Q: What does PBE give for Pb2AsTaO6 (space group Pmm2) (remark: doubtful: it includes the strain energy of another functional's geometry)?
A: The energy of formation is -1.7 eV per atom.

Task: estimate the r2SCAN+rVV10 result for Ba2MnHgS4 (space group P4/mmm) (spins ferromagnetic).
Answer: net moment 0.5 μB per atom

Task: estimate the PBE result for rhombohedral TaVCSi (space group R3m) ((0001) plane strained biaxially by -1.2%).
Answer: lattice constant a 3.004 Å, lattice constant c 19.73 Å, density 8.785 g/cm³, mean distance to the nearest neighbour 2.225 Å, shortest distance from Ta to its first shell of neighbours 2.169 Å and longest distance from Ta to its first shell of neighbours 2.169 Å

Task: estimate the WC result for tetragonal AlInPSb (space group P-4m2).
Answer: volume 27 Å³ per atom

Task: estimate the PBEsol result for orthorhombic MnTaB2 (space group Amm2) (in the unit cell of VMnB2).
Answer: net moment 0.3 μB per atom

Q: What does WC give for CuPt-ordered GaAlAs2 (space group R3m)?
A: The hole mass (harmonic mean over directions) is 0.168 m_e.

Q: What does r2SCAN give for cubic MnCuRb2F6 (space group Fm-3m)?
A: The largest spin moment on one atom is 4.400 μB.

Task: estimate the r2SCAN+rVV10 result for Si-I.
Answer: calculated band gap 0.7 eV
In the lab, Si (Fd-3m) shows a band gap of 1.11 eV (cubic).

Q: What does GFN1-xTB (tight binding) give for 2H-WS2 (space group P63/mmc) (-2.25% axial strain in the [11-20] direction) (remark: doubtful: it relaxed to a cell whose proportions differ from the given one's by over 8%)?
A: The volume is 17 Å³ per atom.
In experiments on unstrained WS2 (P63/mmc), the volume is 17.68 Å³/atom (diffraction).

Task: estimate the PBE+U result for rhombohedral Mn2VBa3O9 (space group R-3m).
Answer: volume 14 Å³ per atom

Task: estimate the PBE+D3(BJ) result for trigonal Bi2O3 (space group P-3m1) (external pressure of 3 GPa).
Answer: volume 15 Å³ per atom
Measurements on Bi2O3 (P-421c) at ambient pressure find a volume of 16.88 Å³/atom (diffraction).

Q: What does WC give for tetragonal Sn2Ge2Se3Te (space group P4/mmm)?
A: The calculated band gap is 0.0 eV.

Q: What does PET-OMat-S+D3(BJ) (machine-learned potential) give for monoclinic InBi8LiTe14 (space group P2/m) (-3% axial strain in the [010] direction)?
A: The energy relative to the unstrained cell is 3.753 meV/atom and the uniaxial stress, positive in tension is -1.288 GPa.

Q: What does LDA give for trigonal ordered In0.5Ga0.5N (space group P3m1)?
A: The elastic constant C33 is 331.6 GPa and the elastic constant C44 is 60.35 GPa.

Q: What does r2SCAN give for monoclinic NiCr3Ag4O8 (space group P2/m)?
A: The largest spin moment on one atom is 2.860 μB.

Q: What does PET-OMat-S (machine-learned potential) give for hexagonal Ir6LaLuB4 (space group P6/mmm) (uniaxial ε_[0001] = +3%, ε_⊥ = 0)?
A: The energy relative to the unstrained cell is 11.01 meV/atom and the uniaxial stress, positive in tension is 8.514 GPa.

Task: estimate the MS2 result for a two-dimensional crystal of TiSSe.
Answer: density of states within about 0.2 eV of the Fermi level 0.138 states/eV per atom

Task: estimate the SevenNet-0 (machine-learned potential) result for tetragonal ordered Zr0.5Ti0.5O2 (space group P-4m2).
Answer: volume 11 Å³ per atom

Q: What does LDA give for monoclinic TiSiN2O (space group Cc) (remark: doubtful: it includes the strain energy of another functional's geometry)?
A: The energy of formation is -2.1 eV per atom.

Task: estimate the optB88-vdW result for rhombohedral FeCdOS (space group R3m) (-1% axial strain in the [0001] direction) (remark: doubtful: the average over energy may be far from the value at the Fermi level itself, and can even change the other way).
Answer: density of states within about 0.2 eV of the Fermi level 0.695 states/eV per atom

Task: estimate the r2SCAN result for orthorhombic NbBiPb2O6 (space group Amm2).
Answer: hole mass (harmonic mean over directions) 0.683 m_e

Q: What does vdW-DF-C09 give for Na2S (space group Pnma)?
A: The mean electron mass is 0.25 electron masses.

Q: What does PBE give for Bi2TiWO8 (space group C2)?
A: The energy of formation is -2.0 eV per atom.

Q: What does PBEsol give for orthorhombic NbZrSi2 (space group Pmmm)?
A: The density of states within about 0.2 eV of the Fermi level is 0.570 states/eV per atom and the mean Fermi velocity is 5.162 10⁵ m/s.

Task: estimate the r2SCAN result for tetragonal ordered CdTe0.5Se0.5 (space group P-4m2) ((110) plane strained biaxially by -3.6%).
Answer: mean electron mass 0.09 electron masses

Task: estimate the PBE0@PBE result for a two-dimensional crystal of AlN.
Answer: electron affinity 1.8 eV

Q: What does HSE06@PBE give for tetragonal RbCs2Cl3 (space group I4/mmm)?
A: The calculated smallest direct gap is 6.063 eV.

Task: estimate the MACE-MPA-0 (machine-learned potential) result for tetragonal TlPdYO4 (space group I4mm).
Answer: lowest optical phonon at the zone centre (negative if imaginary) -135.5 cm⁻¹

Q: What does GFN1-xTB (tight binding) give for trigonal GaIn2P3 (space group P3m1)?
A: The volume is 25 Å³ per atom.

Task: estimate the MACE-MPA-0 (machine-learned potential) result for TiSiO4 (space group P2) (+1% biaxial strain in the (010) plane).
Answer: volume 16 Å³ per atom

Q: What does LAK give for orthorhombic AgMo (space group Cmmm) (+1% axial strain in the [001] direction)?
A: The density of states within about 0.2 eV of the Fermi level is 0.739 states/eV per atom, the energy relative to the unstrained cell is 0.667 meV/atom and the uniaxial stress, positive in tension is 0.893 GPa.

Q: What does MACE-MPA-0 (machine-learned potential) give for AlGaF6 (space group R-3) (+1.5% biaxial strain in the (0001) plane)?
A: The volume is 12 Å³ per atom.